{"compound": "Mg2YFe2", "space_group": "No. 139", "method": "GGA-PBEsol", "C13 [GPa]": 46.01, "C33 [GPa]": 106.9, "C44 [GPa]": 42.21, "maximum local spin moment [μB]": 1.812, "Poisson's ratio (Hill)": 0.327}
{"compound": "SnGe4", "space_group": "No. 160", "system": "at 1.5 GPa", "method": "HSE06", "computed E_g [eV]": 0.00}
{"compound": "TiNiCu", "space_group": "No. 107", "method": "HSE06", "enthalpy of formation [eV/atom]": -0.29}
{"compound": "MnFe2Pb3", "space_group": "No. 65", "method": "r²SCAN", "enthalpy of formation [eV/atom]": 0.23}
{"compound": "Cs2MoCl4Br2", "space_group": "No. 139", "method": "HISS", "computed E_g [eV]": 2.28}
{"compound": "Sc2AgIn", "space_group": "Fm-3m", "method": "r²SCAN", "ρ_calc [g/cc]": 6.098, "⟨d_NN⟩ [angstrom]": 3.024, "lattice parameter along the a axis [angstrom]": 6.983, "average of the 8 shortest interatomic distances from the Ag site [angstrom]": 3.024}
{"compound": "ZrNb2ReS8", "space_group": "No. 156", "method": "r²SCAN+D3(BJ)", "N(E) within ~0.4 eV of E_F [states/eV per atom]": 0.432, "near-E_F spin polarization [%]": -19.55, "maximum local spin moment [μB]": 0.482}
{"compound": "NbRuN2", "space_group": "No. 26", "method": "r²SCAN+D3(BJ)+SOC", "average volume per atom [Å³/atom]": 11.7}
{"compound": "HfPtSe2Te2", "space_group": "No. 6", "method": "HSE06+D3(BJ)", "N(E) within ~0.2 eV of E_F [states/eV per atom]": 0.067}
{"compound": "AlB2-type CrB2", "method": "HISS", "magnetic moment per atom [Bohr magnetons per atom]": 0.79}
{"compound": "MgZn2In2O6", "space_group": "R3m", "system": "+1% biaxial strain in the (11-20) plane", "method": "GGA-PBEsol", "E_strain [meV atom⁻¹]": 1.390, "average in-plane normal stress (+ tensile, − compressive) [GPa]": 1.761}
{"compound": "Sc3NiCu2", "space_group": "No. 65", "method": "PBEsol+DMFT", "largest long-lived d-shell local moment in the paramagnetic state [μB]": 0.052, "maximum equal-time d-shell moment [μB]": 1.017, "quasiparticle mass enhancement 1/Z": 1.053}
{"compound": "ZnLaAg2", "space_group": "No. 166", "system": "on the lattice of MgLaAg2", "method": "PET-OMAD-S (machine-learned potential)", "remark": "without LO-TO splitting", "highest phonon wavenumber at q = 0 (without LO–TO splitting) [1/cm]": 132}
{"compound": "AgTaCl6", "space_group": "No. 148", "system": "+1.5% biaxial strain in the (0001) plane, other dimensions held", "method": "GGA-PBEsol", "lowest optical phonon frequency at Γ (imaginary shown as negative) [1/cm]": 43.53}
{"compound": "Ag2Ga2GeO6", "space_group": "C2/m", "method": "GGA-PBEsol", "lowest optical phonon frequency at Γ (imaginary shown as negative) [1/cm]": 69.94}
{"compound": "BaSrCd4In2Ga2", "space_group": "Amm2", "method": "MS-B86bl", "average volume per atom [Å³/atom]": 26.5}
{"compound": "BaCa2Bi2", "space_group": "No. 164", "method": "r²SCAN", "computed E_g [eV]": 1.46}
{"compound": "Y2ZrC3", "space_group": "No. 12", "method": "BEEF-vdW", "N(E) within ~0.4 eV of E_F [states/eV per atom]": 0.648}
{"compound": "Sr2Zn2Al", "space_group": "No. 71", "method": "GGA-PBEsol", "remark": "without LO-TO splitting", "highest phonon wavenumber at q = 0 (without LO–TO splitting) [1/cm]": 269}
{"compound": "Nb2Mo3Al", "space_group": "No. 166", "method": "HSE12s", "average volume per atom [Å³/atom]": 16.4}
{"compound": "BiO2", "space_group": "No. 15", "system": "+2% uniaxial strain along [001]", "method": "GGA-PBEsol", "average volume per atom [Å³/atom]": 14.3, "experiment": "unstrained BiO2 (C2/c): volume 13.98 Å³/atom (diffraction)"}
{"compound": "Co2HfSi2", "space_group": "No. 139", "system": "+1.2% shear strain between [100] and [001]", "method": "AM05", "N(E) within ~0.2 eV of E_F [states/eV per atom]": 0.511, "E_strain [meV atom⁻¹]": 0.725, "shear stress τ [GPa]": 1.487}
{"compound": "AlSbO2", "space_group": "No. 12", "method": "HSE06", "N(E) within ~0.4 eV of E_F [states/eV per atom]": 0.125, "max. Γ phonon freq. (computed cell) [1/cm]": 637.1}
{"compound": "Pb3ZnSTe3", "space_group": "No. 38", "method": "HSE03", "average volume per atom [Å³/atom]": 32.5}
{"compound": "W2MnCr3", "space_group": "No. 38", "method": "MS1", "N(E) within ~0.2 eV of E_F [states/eV per atom]": 0.803}
{"compound": "Ba4P2ClBr", "space_group": "P2/m", "method": "GGA-PBEsol", "remark": "without LO-TO splitting", "highest phonon wavenumber at q = 0 (without LO–TO splitting) [1/cm]": 229}
{"compound": "CaCdOSe", "space_group": "P63mc", "method": "DD-RSH-CAM", "computed minimum vertical band gap [eV]": 2.751}
{"compound": "Ag2HgSiSeTe3", "space_group": "Cm", "method": "SG4", "average volume per atom [Å³/atom]": 28.7}
{"compound": "YPdAs", "space_group": "F-43m", "method": "LDA", "average volume per atom [Å³/atom]": 20.2}
{"compound": "LaAuGa2", "space_group": "No. 166", "system": "-3% biaxial strain in the (0001) plane", "method": "r²SCAN", "N(E) within ~0.2 eV of E_F [states/eV per atom]": 0.457, "avg. Fermi velocity v_F [10⁵ m/s]": 6.121, "E_strain [meV atom⁻¹]": 22.91, "average in-plane normal stress (+ tensile, − compressive) [GPa]": -5.656}
{"compound": "Hg7S6Se", "space_group": "R3m", "method": "r²SCAN", "average volume per atom [Å³/atom]": 26.5}
{"compound": "B4P2AsSb", "space_group": "No. 38", "method": "GFN1-xTB (tight binding)", "remark": "doubtful", "electron effective mass m* [m_e]": 0.34}